formula; space group; system; experiment; method; remark; highest zone-center phonon frequency [cm⁻¹]
Mo₃ZrN₄; #12; -; -; PET-OMat-S (machine-learned potential); without LO-TO splitting; 612
Pb2BiTaO6; P4/mmm; -; -; GGA-PBEsol; without LO-TO splitting; 722
InGaSe2; P-6m2; -; -; PBE+D3(BJ); without LO-TO splitting; 290
hcp Mg; -; -3.6% biaxial strain parallel to (112̄0); unstrained Mg (hcp, P63/mmc): highest zone-centre phonon = 7.23 THz, or 241 cm⁻¹ (290 K, Γ3+ mode, from force-constant fit to measured phonon data); rVV10; without LO-TO splitting; 291
CdSnS₂; #123; uniaxially strained by +1% along [100]; -; PET-OMAD-S (machine-learned potential); without LO-TO splitting; 197
MoCo2Ge; Fm-3m; -; -; GGA-PBEsol; without LO-TO splitting; 201
Na₃SeS₂; #123; -; -; MACE-MPA-0 (machine-learned potential); without LO-TO splitting; 235
CaCl2; Fm-3m; +3% biaxial strain in the (001) plane, other dimensions held; -; GGA-PBEsol; without LO-TO splitting; 192
rock-salt BaSe; Fm-3m; -; highest zone-centre phonon = 100 cm⁻¹ (infrared reflection TO mode); GGA-PBEsol; without LO-TO splitting; 108
Cs2FBr; P4/mbm; -; -; GGA-PBEsol; without LO-TO splitting; 203
Cd7Sb; P4/mmm; -; -; GGA-PBEsol; without LO-TO splitting; 119
AlTi; #187; -1.6% biaxial strain parallel to (112̄0); -; PET-OMat-S (machine-learned potential); without LO-TO splitting; 356
YCd3; Fm-3m; -; -; PET-OMat-S (machine-learned potential); without LO-TO splitting; 147
LiInO; #123; -; -; GGA-PBEsol; without LO-TO splitting; 368
rhombohedral Bi₂Se₃; #166; P = 6 GPa; Bi2Se3 (R-3m) at ambient pressure: highest zone-centre phonon = 174.5 cm⁻¹ (single crystal, Raman scattering); PBE+D3; without LO-TO splitting; 199
GaBaLiF₆; #149; -; -; PET-MAD-S 1.6 (machine-learned potential); without LO-TO splitting; 543
Na₄SSe; #123; -2% biaxial strain parallel to (001); -; PET-MAD-S 1.6 (machine-learned potential); without LO-TO splitting; 243
zinc-blende GaSb; F-43m; +0.8% uniaxial strain along [001]; GaSb (F-43m): highest zone-centre phonon = 226 cm⁻¹ (by Raman scattering, on a bulk sample); GGA-PBEsol; without LO-TO splitting; 221
MoTaTi; #74; -; -; PET-OMat-S (machine-learned potential); without LO-TO splitting; 425
HfSSe; #156; +1% equibiaxial strain in (0001), other strain components zero; -; PBE+D3(BJ); without LO-TO splitting; 297
AlLiS₂; #156; +3% equibiaxial strain in (0001), other strain components zero; -; WC; without LO-TO splitting; 546
LiMoTa₂; #225; with the lattice vectors of Ta₂MoZn; -; GGA-PBE; without LO-TO splitting; 446
CuCa₂AsO₄; #123; -; -; GGA-PBE; without LO-TO splitting; 476
Ga3Al2BN6; Cm; -; -; SevenNet-0 (machine-learned potential); without LO-TO splitting; 822